Simulation summary

Pd2Si (space group P-62m) by PBEsol (remark: without LO-TO splitting) -> highest optical phonon frequency at Γ 368 cm-1
hexagonal SnPt by PET-OMat-S (machine-learned potential) (remark: without LO-TO splitting) -> highest optical phonon frequency at Γ 180 cm-1
TaZrTiS6 (space group #156) by r2SCAN+D3(BJ) (remark: without LO-TO splitting) -> highest optical phonon frequency at Γ 387 cm-1
copper(II) oxide (space group #156) by PET-OMat-S (machine-learned potential) (remark: without LO-TO splitting) -> highest optical phonon frequency at Γ 452 cm-1 [measured: CuO (monoclinic tenorite, C2/c): highest zone-centre phonon = 633.5 cm⁻¹ (powder, in situ Raman)]
vacancy-ordered double perovskite cesium hexachlorohafnate by HISS (remark: without LO-TO splitting) -> highest optical phonon frequency at Γ 334 cm-1
In2CuAsTe2 (space group #119) by r2SCAN (remark: without LO-TO splitting) -> highest optical phonon frequency at Γ 207 cm-1
Ag3Pt (space group #221) by PET-OMAD-S (machine-learned potential) (remark: without LO-TO splitting) -> highest optical phonon frequency at Γ 188 cm-1
Sn2SSe2Te (space group #156) by r2SCAN+D3(BJ) (remark: without LO-TO splitting) -> highest optical phonon frequency at Γ 297 cm-1
RbLiZnTe2 (space group P3m1) by SevenNet-l3i5 (machine-learned potential) (remark: without LO-TO splitting) -> highest optical phonon frequency at Γ 297 cm-1
GeSi3 (space group #156) by GFN1-xTB (tight binding) (remark: without LO-TO splitting) -> highest optical phonon frequency at Γ 448 cm-1 [measured: Si0.75Ge0.25 (diamond-type random alloy, Fd-3m): highest zone-centre phonon = 502 cm⁻¹ (film, 300 K, Raman scattering)]
SnGaAgO4 (space group #82) by HSE06 (remark: without LO-TO splitting) -> highest optical phonon frequency at Γ 788 cm-1
PdCo3Fe2 (space group #99) by r2SCAN (remark: without LO-TO splitting) -> highest optical phonon frequency at Γ 282 cm-1